trigonal Cu₂InO₄Sc (space group P-3m1), +1.5% biaxial (11-20) strain at constant perpendicular cell length by PBE -> mean distance to the nearest neighbour 1.950 Å, shortest distance from Cu to its first shell of neighbours 1.863 Å, longest distance from Cu to its first shell of neighbours 1.882 Å
AgAlSSe (space group R3m) by revPBE+D3(BJ) -> volume 22.7 Å³/atom
tetragonal MgGaCH (space group P4/mmm) by PBE -> volume 11.0 Å³/atom
HfWO5 (space group Pmc21) by PBEsol -> volume 19.2 Å³/atom
α-PbO (space group P4/nmm), -1.5% biaxial strain in the (001) plane by rev-vdW-DF2 -> lattice constant a 3.972 Å, lattice constant c 5.159 Å, density 9.106 g/cm³, mean distance to the nearest neighbour 2.327 Å, shortest distance from O to its first shell of neighbours 2.327 Å, longest distance from O to its first shell of neighbours 2.327 Å; vs experiment: unstrained PbO (litharge (red, α, B10 type), P4/nmm): a = 3.964 Å; unstrained PbO (litharge, P4/nmm): density = 9.14 g/cm³ (printed as specific gravity)
rhombohedral Fe₂MnSi (space group R-3m) by MACE-MPA-0 (machine-learned potential) -> volume 10.9 Å³/atom; vs experiment: Fe2MnSi (Fm-3m): volume = 10.92 Å³/atom (diffraction)
Cd4AgGaO6 (space group P2/m) by r2SCAN -> volume 12.6 Å³/atom
orthorhombic CoFeMnPt (space group Pmmm) by WC -> density of states within about 0.2 eV of the Fermi level 0.829 states/eV per atom, spin polarisation near the Fermi level -50.78 %, largest spin moment on one atom 3.434 μB